DFT results

Calculations on In4Ga3PAs6 (R3m) with GGA-PBE yield a ΔE_f of -0.26 eV atom⁻¹.

With GGA-PBEsol, we obtain for the neutral point defect V_Nb in A15 niobium-germanium (Pm-3n) (32-atom cell) a mean outward NN displacement Δr around the defect of 0.003 Å and a displacement d_max of the most displaced host atom of 0.196 Å.

With WC, we obtain for the (11-20) facet of Al1 Ga2 P3 (P3m1) (3.9 Å film) (remark: doubtful: it includes the strain energy of another functional's geometry) a surface energy γ of 0.77 J m⁻².

As measured, LiNb0.75Ta0.25O3 (alloy, R3c) has a band gap of 4.1 eV (diffuse reflectance). Calculations on Li4 Nb3 O12 Ta1 (R3) with optB88-vdW yield a calculated band gap E_g of 3.46 eV.